Fe3AlInSi3 in P-1 (-1% biaxial strain in the (001) plane) was studied in HSE06, where its longest distance from Fe to its first shell of neighbours equals 2.862 Å and its strain normal to the (001) plane equals 0.617 %.

MgAg2Zn in P4/mmm was studied in HSE06, where its computed band gap equals 0.00 eV.

Within r²SCAN, Nb2Co3Al in P4/mmm is found to have a density of 8.309 g/cm³, a mean distance to the nearest neighbour of 2.552 Å, a lattice constant a of 2.776 Å, a lattice constant c of 10.10 Å and a mean distance from the Nb site to its 14 nearest neighbours of 2.804 Å.

CrNiF6 in R-3 was studied in vdW-DF-cx, where its magnetic moment equals 0.00 μB/atom.

Ti6Al2O in Fm-3m was studied in r²SCAN, where its formation energy equals -0.92 eV/atom.

Within r²SCAN, CrIr3 in Pm-3m (-0.75% [111] uniaxial strain) is found to have a lattice constant a of 3.800 Å, a density of 19.03 g/cm³, a mean distance to the nearest neighbour of 2.679 Å, a shortest distance from Ir to its first shell of neighbours of 2.679 Å, a longest distance from Ir to its first shell of neighbours of 2.695 Å and a mean transverse strain of 0.129 %. In the lab, unstrained CrIr3 (α', ordered Cu3Au type, Pm-3m) shows a = 3.801 Å.

AlPO2Se2 in P1 was studied in HSE06, where its bulk modulus equals 25 GPa.

Sc6AlN7 in I4/mmm was studied in PBEsol, where its density of states within about 0.4 eV of the Fermi level equals 0.035 states/eV per atom.

K2BaMnV2O8 in P-3m1 was studied in AM05+U (remark: doubtful), where its hole mass (harmonic mean over directions) equals 4.415 m_e.

Within GLLB-SC, ScCuSe2 in R-3m is found to have a hole mass (harmonic mean over directions) of 0.445 m_e.

Within r²SCAN, LaPtAlO6 in P312 ((10-10) plane strained biaxially by -2%) is found to have a lattice constant c of 5.109 Å, a density of 6.665 g/cm³, a mean distance to the nearest neighbour of 1.949 Å, a shortest distance from La to its first shell of neighbours of 2.385 Å, a longest distance from La to its first shell of neighbours of 2.430 Å and a strain normal to the (10-10) plane of 1.937 %.

FeCo2Ni2Pt in Cm was studied in PBEsol, where its formation energy equals -0.07 eV/atom.

Within PBEsol, MnInF6 in R-3m is found to have a mean distance to the nearest neighbour of 1.899 Å and a mean distance from the Mn site to its 6 nearest neighbours of 1.805 Å.

iridium disulphide (IrS2) in P42/mnm was studied in LDA, where its formation energy equals -0.36 eV/atom. In experiments on IrS2 (Pnma), the formation enthalpy is -0.5003 eV/atom (298 K).

Mn5CoSn6 in Immm was studied in BEEF-vdW, where its magnetic moment equals 0.94 μB/atom.

Sc9Al3N2 in P-3m1 ((0001) plane strained biaxially by +1.5%) was studied in r²SCAN, where its volume equals 19.1 Å³/atom.

CdIn4P4S in R3m ((0001) plane strained biaxially by -1%) was studied in PBEsol, where its volume equals 25.0 Å³/atom.

Within HSE06@PBE, Cd4SSe2Te in Pmm2 (at 2 GPa) is found to have a computed band gap of 1.14 eV.

germanium(II) sulfide (GeS) in P21/m was studied in rev-vdW-DF2 (remark: doubtful: two programs disagree under rev-vdW-DF2), where its bulk modulus equals 15 GPa. When GeS (alpha-SnS type, Pnma) is measured, the bulk modulus is 40.7 GPa.

Within LDA, rhombohedral Bi2Te3 in R-3m (+2.4% uniaxial strain along [0001]) is found to have a volume of 33.5 Å³/atom. In experiments on unstrained Bi2Te3 (R-3m), the volume is 33.87 Å³/atom (diffraction).

Mn2Fe3Co2Pt in C2/m was studied in vdW-DF2 (remark: doubtful: it includes the strain energy of another functional's geometry), where its formation energy equals 0.07 eV/atom.

Within PBEsol, caesium iodate (CsIO3) in R3m ((0001) plane strained biaxially by -1.6%) (remark: doubtful: two programs disagree under PBEsol) is found to have a hole mass (harmonic mean over directions) of 0.628 m_e.

Within SevenNet-l3i5 (machine-learned potential), Sr2LaFe3O9 in P-3m1 (+0.5% biaxial strain in the (0001) plane) is found to have an energy relative to the unstrained cell of 0.447 meV/atom and a mean in-plane stress, positive in tension of 1.132 GPa.

Zr4RuAlC2 in P-6m2 (at a pressure of 8 GPa) was studied in r²SCAN, where its volume equals 15.7 Å³/atom.

Ca3Cu2O5 in Immm was studied in PBEsol+DMFT (remark: doubtful: the run may have ended in a false, metastable or unconverged electronic or spin state), where its largest lasting moment of a d shell in the paramagnet equals 0.565 μB and its largest instantaneous moment of a d shell equals 0.868 μB.

Within r²SCAN, La4AgS7 in C2/m is found to have a density of states within about 0.4 eV of the Fermi level of 0.057 states/eV per atom.

Within rMS-RPBEl, BaMn2PBi in I4mm (remark: not the ground state) is found to have a density of states within about 0.2 eV of the Fermi level of 0.514 states/eV per atom, a spin polarisation near the Fermi level of -22.63 % and a largest spin moment on one atom of 2.346 μB.

Within LDA, CaCu2In in R-3m is found to have a density of states within about 0.2 eV of the Fermi level of 0.390 states/eV per atom, a mean Fermi velocity of 7.737 10⁵ m/s, a shear modulus (Hill average) of 27.52 GPa, a Young's modulus (Hill average) of 69.89 GPa, an elastic constant C11 of 150.4 GPa and an elastic constant C12 of 76.35 GPa.

Within PBEsol, ZrPd2Co in P4/mmm is found to have a magnetocrystalline anisotropy per volume (positive for an easy axis) of -0.299 MJ/m³, an orbital moment of the most magnetic element of 0.051 μB, a Poisson's ratio (Hill average) of 0.284, a longitudinal speed of sound in a polycrystal of 5.628 km/s, a transverse speed of sound in a polycrystal of 3.092 km/s and an elastic Debye temperature of 419.4 K.

CdSiO3 in Pmma was studied in rev-vdW-DF2, where its electron effective mass equals 0.37 m_e.

Within HSE06+BSE, InGa4AlN6 in P3 (-1% [0001] uniaxial strain) is found to have a reflectance at 589 nm of 18.15 % and a refractive index at 589 nm of 2.485.

Within DSH, Mg3MoN4 in Pmn21 ((010) plane strained biaxially by +0.75%) is found to have a computed smallest direct gap of 5.163 eV.